First-principles data

KBiP2S6 [P21, monoclinic] was studied in HSE06, where its calculated bandgap energy equals 3.07 eV. Experimentally, it has a band gap of 2.3 eV (powder, 295 K, UV-vis diffuse reflectance).
Within r²SCAN, Na4Sc3VSe8 [R-3m, rhombohedral] is found to have a m* of holes parallel to the (001) plane of 0.78 mₑ and a mh* (∥ c) of 10 mₑ.
half-Heusler MgCuSb [F-43m] was studied in r²SCAN, where its 400–700 nm absorption cross section per volume of a sphere in water in the small-particle limit equals 4.2 μm²/μm³ and its 700–1350 nm absorption cross section per volume of a sphere in water in the small-particle limit equals 0.84 μm²/μm³.
Y3CoRh [P21/m, monoclinic] was studied in r²SCAN, where its Co–Co nearest-neighbor distance equals 2.21 angstrom, its NN Y–Rh separation equals 2.86 angstrom and its NN Y–Co separation equals 2.91 angstrom.
MgO [P63/mmc, hexagonal] was studied in HSE06, where its calculated minimum direct energy gap equals 6.02 eV and its calculated E_gap with SO coupling equals 6.01 eV. Measurements on MgO (NaCl type, Fm-3m) find a band gap of 8.0 eV. Measurements on MgO (magnesia, Fm-3m) find a band gap of 7.8 eV.
Within r²SCAN, SrIrZnGa [R3m, rhombohedral] is found to have an ε2^inter(0.5 eV) of 63, an ε2^inter(0.75 eV) of 17, an ε2^inter(1 eV) of 20, an ε2^inter(1.25 eV) of 20, an ε2^inter(1.5 eV) of 19 and an ε2^inter(2 eV) of 9.9.
Within r²SCAN, Sr2MgCu4Ge3 [P-4m2] is found to have a 3d orbital population per Cu atom (occupied states) of 9.8, a barycentre of the filled part of the Cu 3d band referenced to the Fermi energy of -3.25 eV, a 4s orbital population per Ge atom (occupied states) of 1.6, a barycentre of the filled part of the Ge 4s band referenced to the Fermi energy of -8.55 eV, a 4p orbital population per Ge atom (occupied states) of 3.7 and a barycentre of the filled part of the Ge 4p band referenced to the Fermi energy of -2.62 eV.
Within r²SCAN, Co3RuS8 [R-3] (remark: metallic, and in good metals electrons carry most of the heat) is found to have a K/μ of 1.58, a longitudinal speed of sound of 6.75 km s⁻¹, a transverse wave speed cT of 3.95 km s⁻¹, a mean sound velocity vm of 4.38 km s⁻¹, a Debye temperature of 537 K and a κ_min of 1.4 W/(m K).
Y2In3Sn [Pmm2, orthorhombic] was studied in r²SCAN, where its Drude plasma frequency equals 3.95 eV, its square root of the mean-square Fermi velocity equals 6.54 ×10⁵ m/s, its ρ0 × λ equals 22.3 ×10⁻¹⁶ Ω m², its lowest Drude plasma frequency equals 3.18 eV, its ωp,max equals 5.06 eV and its ρλ product along the best axis equals 13.9 ×10⁻¹⁶ Ω m².
Within r²SCAN, ThCoGa4 [Cmcm, orthorhombic] is found to have a Bader volume averaged over Th sites of 22.4 Å^3, a Bader volume averaged over Co sites of 14.3 Å^3 and a Bader volume averaged over Ga sites of 17.3 Å^3.
Rb4Y3UTe8 [R-3m] was studied in r²SCAN+rVV10, where its magnitude of ms(U) with SOC equals 2.68 Bohr magnetons and its total spin magnetic moment with spin-orbit coupling equals 2.89 μB per formula unit.
Y3SiO [Pnma] was studied in r²SCAN, where its mean net atomic charge of Y from Bader analysis equals 1.36 e, its mean net atomic charge of Si from Bader analysis equals -2.54 e and its mean net atomic charge of O from Bader analysis equals -1.54 e.
Within r²SCAN+rVV10, Cs4Rb3NaBr8 [R-3m, rhombohedral] is found to have an electron DOS mass mde of 0.38 mₑ, an effective density of states at the conduction band edge at 300 K of 5.9e+18 per cm³, a splitting between the lowest and second-lowest conduction bands of 0.65 eV, an effective mass of holes of 4.2 mₑ, a density of states effective mass of holes of 6.9 mₑ and an effective density of states at the valence band edge at 300 K of 4.6e+20 per cm³.
hexagonal Bi2Ge2Te5 [P-3m1, trigonal] was studied in r²SCAN+rVV10, where its formation enthalpy equals -0.14 eV/atom. As measured, it has a formation enthalpy of -210 kJ/mol (powder, 298 K, EMF of concentration cells).
Within r²SCAN, Y4Ag3Au2 [P-3m1] is found to have an ε2^inter(0.5 eV) of 68, an ε2^inter(0.75 eV) of 54, an ε2^inter(1 eV) of 43, an ε2^inter(1.25 eV) of 31, an ε2^inter(1.5 eV) of 18 and an ε2^inter(2 eV) of 11.
Within r²SCAN+rVV10 shifted to the HSE06 gap, C9H14GdN3O10 [P-1, triclinic] is found to have a real part of the refractive index at 589 nm with the electric field 35° off the a axis of 1.58, a principal refractive index at 589 nm (49° from b) of 1.65 and a 589 nm refractive index for polarization 40° off the c-axis of 1.72.
YVSn [P4/nmm] was studied in r²SCAN, where its ε2^inter(3 eV) equals 13 and its ε2^inter(5 eV) equals 6.1.
InGaBr2 [P21/m, monoclinic] was studied in r²SCAN+rVV10 shifted to the HSE06 gap, where its static refractive index n(0) equals 2.73, its high-frequency dielectric constant equals 7.43, its n(589 nm) equals 3.16, its double refraction at long wavelengths equals 0.234, its refractive-index anisotropy at 589 nm equals 0.435 and its direct absorption edge (α = 1 μm⁻¹) equals 1.79 eV.
Within r²SCAN shifted to the HSE06 gap + SOC, CaPb3Br8 [R-3m, rhombohedral] is found to have a static refractive index n(0) of 2.15, a high-frequency dielectric constant of 4.64, a n(589 nm) of 2.28, a double refraction at long wavelengths of 0.071, a refractive-index anisotropy at 589 nm of 0.091 and a Vd of 11.
Within r²SCAN, CaAg2Zn9 [R-3m, rhombohedral] is found to have a R(450 nm) of 68 %, a R(550 nm) of 63 %, a R(633 nm) of 63 % and a R(650 nm) of 63 %.
Within r²SCAN, Mg2CuSn [P21/m, monoclinic] is found to have a 3d orbital population per Cu atom (occupied states) of 9.8, a barycentre of the filled part of the Cu 3d band referenced to the Fermi energy of -3.37 eV, a 5s orbital population per Sn atom (occupied states) of 1.7, a barycentre of the filled part of the Sn 5s band referenced to the Fermi energy of -7.69 eV, a 5p orbital population per Sn atom (occupied states) of 4.0 and a barycentre of the filled part of the Sn 5p band referenced to the Fermi energy of -2.94 eV.
Within r²SCAN, Zr6SnC [R-3, rhombohedral] is found to have a DOS at the Fermi level (SOC included) of 0.90 per eV per atom.
Within r²SCAN shifted to the HSE06 gap, CaAg2O4 [I41/a] is found to have a no(589 nm) of 2.69 and a refractive index for 589 nm light polarised parallel to the c-axis of 3.10.
BaTiGe2O7 [C2, monoclinic] was studied in r²SCAN shifted to the HSE06 gap, where its direct absorption edge (α = 1 μm⁻¹) equals 4.72 eV, its calculated excess of the optical onset over the energy gap equals 0.17 eV, its direct absorption edge (α = 10 μm⁻¹) equals 5.14 eV, its direct absorption coefficient at 589 nm equals 0.00 per μm and its maximum theoretical PV efficiency for a 0.5-micrometer-thick absorber (direct absorption only) equals 0.0 %.
MgPdCuZn [F-43m, cubic] was studied in r²SCAN, where its Drude plasma frequency equals 8.67 eV, its square root of the mean-square Fermi velocity equals 11.6 ×10⁵ m/s and its ρ0 × λ equals 7.64 ×10⁻¹⁶ Ω m².
Within HSE06, KV3F9 [Amm2, orthorhombic] is found to have a maximum magnitude of the atomic-sphere moment μ(V) of 1.79 Bohr magnetons.
Within r²SCAN, KAgO2 [Pmmm] is found to have a hull distance of 0.0 meV per atom, a cohesive energy per atom of 3.13 eV/atom and a volumetric mass density of 4.75 g/cm3.
Within r²SCAN+rVV10, GaSe2 [P-1, triclinic] is found to have a K/μ of 1.69, a longitudinal speed of sound of 2.92 km s⁻¹, a transverse wave speed cT of 1.68 km s⁻¹, a mean sound velocity vm of 1.87 km s⁻¹, a Debye temperature of 188 K and a κ_min of 0.40 W/(m K).
La2ZrIr4Ga3 [P-4m2, tetragonal] was studied in r²SCAN, where its worst-axis resistivity scaling figure of merit ρ0 × λ equals 36.6 ×10⁻¹⁶ Ω m².
Within r²SCAN+U, MgFeCrO4 [P4122, tetragonal] is found to have a formation enthalpy of -2.37 eV/atom.
InSn2Bi [I-42d, tetragonal] was studied in r²SCAN+rVV10, where its reflection dip wavelength λ_dip equals 720 nm and its minimum reflectance of the dip equals 41 %.
Li2PoO3 [Cmme] was studied in r²SCAN shifted to the HSE06 gap + SOC, where its static refractive index n(0) equals 1.93, its high-frequency dielectric constant equals 3.71, its n(589 nm) equals 2.00, its double refraction at long wavelengths equals 0.353, its refractive-index anisotropy at 589 nm equals 0.428 and its Vd equals 17.